First-principles data

Calculations on trigonal Sn₂CSi (P3m1) with DFT-PBEsol yield an average volume per atom of 19.2 A^3/atom.
Calculations on orthorhombic Sr₂HfTiO₆ (Pmm2) (-3% biaxial strain in the (001) plane) with MACE-MPA-0 (machine-learned potential) yield a strain-induced change in total energy of 22.54 meV atom⁻¹ and an average in-plane stress (tensile positive) of -7.659 GPa.
With DFT-PBE, we obtain for orthorhombic FeNiB (Ima2) a density of states N(E) averaged over approximately EF ± 0.2 eV of 0.778 states/eV per atom, a near-EF spin polarization of -34.37 % and a highest spin magnetic moment among all atomic sites of 1.899 μ_B.
Calculations on orthorhombic Hf₃NbO₈ (Amm2) with MACE-MPA-0 (machine-learned potential) yield a lowest Γ-point phonon frequency excluding acoustic modes (imaginary reported as negative) of 71.85 cm⁻¹.
Calculations on tetragonal La₃BiAl₂O₉ (P4/mmm) with DFT-r2SCAN (remark: doubtful: it includes the strain energy of another functional's geometry) yield a formation energy per atom of -2.91 eV per atom.
Calculations on tetragonal Fe₂CoPd₂ (I4mm) with PET-OMat-S (machine-learned potential) yield a C44 of 84.03 GPa, a νH of 0.357, a polycrystalline longitudinal elastic wave velocity vl of 4.808 km s⁻¹, a polycrystalline transverse sound velocity of 2.269 km s⁻¹ and a ΘD (elastic) of 320.8 K.
With PBE+D3(BJ), we obtain for 3R-MoSSe (R3m) an average volume per atom of 18.4 A^3/atom.
With PBE+U, we obtain for hexagonal Gd₂Ni₁₂As₇ (P6̄) a formation energy per atom of -0.52 eV per atom.
With MACE-MPA-0 (machine-learned potential), we obtain for SnPbZr2O6 (Pmm2) a lowest Γ-point phonon frequency excluding acoustic modes (imaginary reported as negative) of -79.67 cm⁻¹.
With DFT (LDA), we obtain for tetragonal Hf₃SnO₈ (P4̄m2) a calculated minimum direct band gap of 2.725 eV.
When unstrained BN (F-43m) is measured, the electronic permittivity is 4.5. Calculations on cubic BN (F4̄3m) (-1.2% uniaxial strain along [110]) with DFT-PBEsol yield an average high-frequency dielectric constant of 4.629.
With BLYP, we obtain for orthorhombic MnSeO₄ (Cmcm) (remark: not the ground state) a magnetic moment per atom of 0.83 μB per atom.
With DFT-HSE06, we obtain for a sheet of TiS2 (on the lattice of SnS2) an electron affinity χ of 5.41 eV.
With DFT-PBE, we obtain for trigonal Mg₈S₄Se₃Te (P3m1) (+0.75% biaxial strain in the (0001) plane) a perpendicular strain ε⊥ along the (0001) normal of -0.575 %.
With AM05, we obtain for orthorhombic PtSi a density of states N(E) averaged over approximately EF ± 0.2 eV of 0.232 states/eV per atom.
Calculations on orthorhombic SnGe (I2₁2₁2₁) (-1.6% biaxial strain in the (001) plane) with DFT (LDA) yield a density of states N(E) averaged over approximately EF ± 0.2 eV of 0.054 states/eV per atom.
Calculations on trigonal HfSnSSe₃ (P3m1) (+1% biaxial strain in the (0001) plane) with r2SCAN+D3(BJ) yield a perpendicular strain ε⊥ along the (0001) normal of -0.609 %.
With DFT-HSE06, we obtain for hexagonal MoSn₂ (P6₂22) (+1.6% biaxial strain in the (0001) plane) (remark: doubtful: the step to a band edge, which was taken from another method's bands, may not hold here) a calculated bandgap of 0.65 eV.
In the lab, Th2Au (I4/mcm) shows a band gap of 0 eV (a metal, no gap). With DFT (LDA), we obtain for tetragonal Th₂Au (I4/mcm) a calculated bandgap of 0.00 eV.
With DFT-PBE, we obtain for tetragonal GaAlP₂ (P4̄m2) an average volume per atom of 20.9 A^3/atom.
In experiments on unstrained In2O3 (corundum (α), R-3c), the optical gap is 3.7 eV. Calculations on corundum-type In2O3 (R-3c) (+2% biaxial strain in the (0001) plane, other dimensions held) with PBE+D3(BJ) yield a calculated bandgap of 0.60 eV.
Calculations on trigonal WMoN₂ (P3̄m1) (+1% uniaxial strain along [0001], other dimensions held) with DFT-PBEsol yield a ⟨dNN⟩ of 2.176 Å, a minimum first-shell coordination distance d_min of W of 2.173 Å and a longest W–neighbour distance in the first coordination sphere of 2.173 Å.
Calculations on trigonal WVS₂Se₂ (P3m1) with PBE+D3(BJ) yield an average volume per atom of 18.2 A^3/atom.
With DFT-PBE, we obtain for tetragonal CoAl₃ (P4₂/mnm) (on the lattice of CoGa3) a calculated bandgap of 0.00 eV.
With DFT-PBE, we obtain for monoclinic GaIn₂BN₄ (Pm) a calculated minimum direct band gap of 0.464 eV.
Calculations on monoclinic Rb₂O₆BrCl (Cm) with DFT-PBE yield a calculated minimum direct band gap of 3.624 eV.
In experiments on unstrained MgTl (Pm-3m), the volume is 23.88 Å³/atom (diffraction). Calculations on CsCl-type MgTl (+0.75% biaxial strain in the (001) plane) with PET-MAD-S 1.6 (machine-learned potential) yield an average volume per atom of 24.0 A^3/atom.
With optB88-vdW, we obtain for orthorhombic Nb₃W₂Mo₂ (Fmm2) (+2.25% biaxial strain in the (001) plane) a density of states N(E) averaged over approximately EF ± 0.2 eV of 0.669 states/eV per atom.
With SevenNet-0 (machine-learned potential), we obtain for W7Re (C2/m) a lowest Γ-point phonon frequency excluding acoustic modes (imaginary reported as negative) of 56.61 cm⁻¹.
With HSE06@PBE, we obtain for tetragonal Ba₂CaWS₆ (I4/m) a calculated bandgap of 1.23 eV.
With PET-OMat-S (machine-learned potential), we obtain for cubic La₂TiFeO₆ (Fm3̄m) (remark: without LO-TO splitting) a highest Γ-point phonon frequency of 749 cm⁻¹.
With DFT-PBE, we obtain for HfNbN2 (I41/amd) a D_calc of 11.07 g/cc, a ⟨dNN⟩ of 2.225 Å, a length of lattice vector a of 4.482 Å, a cell parameter along the c axis of 8.944 Å and a mean bond length between the Hf site and its 6 nearest neighbours of 2.234 Å.